CuH in P63mc by PBEsol => volume 8 Å³/atom; vs expt.: volume 8.36 Å³/atom (diffraction)
ordered SnPbSe0.5Te1.5 in I4/mmm, #139 by PBEsol => volume 31 Å³/atom